r²SCAN run on CsAsF4 (space group C2) finished: average volume per atom = 21.3 Å3/atom [measured: CsAsF4 (P21): volume = 21.10 Å³/atom (diffraction)]
GGA-PBEsol run on PtFeSc2 (space group #123) finished: average volume per atom = 15.8 Å3/atom
vdW-DF2 run on Pb4Si4Ge5C3 (space group #44) (remark: doubtful: it relaxed to a cell whose proportions differ from the given one's by over 8%) finished: average volume per atom = 25.0 Å3/atom
GGA-PBEsol run on LiLuTe2 (space group R-3m) finished: average volume per atom = 26.5 Å3/atom
GGA-PBEsol run on V3K2RbCl18 (space group #44) finished: average volume per atom = 27.9 Å3/atom
r2SCAN+rVV10 run on PbCs2SbH (space group #11) finished: average volume per atom = 38.8 Å3/atom
BEEF-vdW run on PtCaSi (space group #198) finished: average volume per atom = 21.9 Å3/atom
GGA-PBEsol run on PbCdBaSrTe4 (space group #2) finished: average volume per atom = 34.9 Å3/atom
r2SCAN+rVV10 run on TiHf4SSe9 (space group #8) finished: average volume per atom = 24.4 Å3/atom
PET-OMat-S (machine-learned potential) run on MgSr2S3 (space group #164) finished: average volume per atom = 24.3 Å3/atom
PET-MAD-S 1.6+D3(BJ) (machine-learned potential) run on Bi4Te3SeS2 (space group Cm) finished: average volume per atom = 30.6 Å3/atom
PET-OMat-S (machine-learned potential) run on Zn2Mg5Ca (space group #71) (remark: doubtful: it relaxed to a cell whose proportions differ from the given one's by over 8%) finished: average volume per atom = 23.0 Å3/atom
GGA-PBEsol run on Ga4Al2PBi3Sb2 (space group P1) finished: average volume per atom = 28.5 Å3/atom
PET-MAD-S 1.6 (machine-learned potential) run on W3Ta5 (space group #229) finished: average volume per atom = 17.1 Å3/atom
r²SCAN run on Fe4CoPt (space group P2/m) finished: average volume per atom = 12.5 Å3/atom
GGA-PBEsol run on SnNaF2Br (space group #11) finished: average volume per atom = 20.4 Å3/atom
GGA-PBEsol run on Mg5CaSe6 (space group #12) finished: average volume per atom = 21.1 Å3/atom
GGA-PBEsol run on Y6As4PBi (space group #12) finished: average volume per atom = 24.5 Å3/atom
GGA-PBEsol run on AlCuPt2 (space group #47) finished: average volume per atom = 13.6 Å3/atom
PET-MAD-S 1.6 (machine-learned potential) run on Nb5Te4 (space group #87) finished: average volume per atom = 22.4 Å3/atom [measured: volume = 21.63 Å³/atom (diffraction)]
PBE0 run on Pb2Sb2O4ICl (space group Amm2) finished: average volume per atom = 21.1 Å3/atom
SevenNet-0 (machine-learned potential) run on Cd8S3O2SeTe2 (space group Pmm2) finished: average volume per atom = 26.3 Å3/atom
HSE run on RuSbS (space group #4) finished: average volume per atom = 18.1 Å3/atom
GGA-PBEsol run on Hg3ZnAu4Zr8 (space group #71) finished: average volume per atom = 19.3 Å3/atom
rVV10 run on Hf3S2SeTe3 (space group #8) finished: average volume per atom = 28.1 Å3/atom
r²SCAN run on Zn2AlIn2MnS8 (space group C2/m) finished: average volume per atom = 19.9 Å3/atom
r2SCAN+D3(BJ)-ATM run on V2Ca2O7 (space group #12) finished: average volume per atom = 14.6 Å3/atom
GGA-PBEsol run on In4Ga2SbP5 (space group C2) finished: average volume per atom = 24.9 Å3/atom
r²SCAN run on ordered Ba2.5Ca0.5Mg2 (space group #123) finished: average volume per atom = 44.5 Å3/atom
PET-MAD-S 1.6 (machine-learned potential) run on ZrAg5 (space group P4/mmm) finished: average volume per atom = 18.3 Å3/atom
GGA-PBEsol run on IrRuMnNb (space group #216) finished: average volume per atom = 14.6 Å3/atom
r²SCAN run on PdKH (space group #63) finished: average volume per atom = 22.1 Å3/atom